crystal; space group; system; method; calculated band gap [eV]; experiment
monoclinic InScSi₂O₇; C2; -; PBEsol; 3.59; -
hexagonal TaSn; P6₃/mmc; -; SCAN; 0.00; -
trigonal Mg₃P₂; P3̄m1; +1% biaxial strain in the (0001) plane; PBE0@PBE; 2.46; unstrained Mg3P2 (Ia-3): band gap 1.6 eV (approximate value)
trigonal LaScO₃; P3m1; on the lattice of LaYO3; HSE06; 4.91; unstrained LaScO3 (Pnma): band gap 6.0 eV (onset of optical conductivity)
monoclinic ordered Cd₀.₅Zn₀.₅WO₄; P2; -; PBE0@PBE; 5.38; -
sinoite (Si₂N₂O); -; +3% biaxial strain in the (010) plane, other dimensions held; HSE06; 5.82; -
rhombohedral MnCoPt₄Al₂; R3̄m; at 15 GPa; LDA; 0.00; -
NaLiAsPN4; I-4; +1.5% uniaxial strain along [001]; PBEsol; 3.88; -